Calculated properties

| compound | symmetry | system | functional | calculated band gap [eV] | expt. |
|---|---|---|---|---|---|
| ScAgCuSi | F-43m | at the lattice parameters of ScAgCuAl | HSE06 hybrid DFT | 0.00 | - |
| In3GaP2Sb2 | C2 | +2% isotropic strain within the (100) plane | MN15 | 1.52 | - |
| PbSnS2 | R-3m | - | r2SCAN+rVV10+SOC | 0.21 | PbSnS2 (Pnma): optical gap = 1.05 eV |
| Ba2CuAuO4 | P4/mmm | - | HISS | 0.00 | - |
| SrPbF6 | R-3 | sheared by +6.75% between the [1-100] and [11-20] axes | mTASK | 5.73 | - |
| Ir3PtGe4 | P4/mmm | - | WC | 0.00 | - |
| Ba3Lu4O9 | R32 | -1% isotropic strain within the (0001) plane | HSE06 hybrid DFT | 4.76 | unstrained Ba3Lu4O9 (R3): band gap = 5.64 eV (powder, diffuse reflectance) |
| Cu2ZnHfS4 | I-42m | +0.8% biaxial strain in the (001) plane | HSE06 hybrid DFT | 2.39 | - |
| trigonal AgC2N3 | P3121 | +3% axial strain in the [1-100] direction | LC-ωPBE+SOC | 9.56 | - |
| Ba2GdSbO6 | Fm-3m | - | PBE0 | 6.38 | band gap = 4.46 eV (UV-Vis reflectance) |
| Ir2Ag | I4/mmm | - | HSE06 hybrid DFT | 0.00 | - |
| La4Ru4SiGe3 | I4mm | - | HISS | 0.00 | - |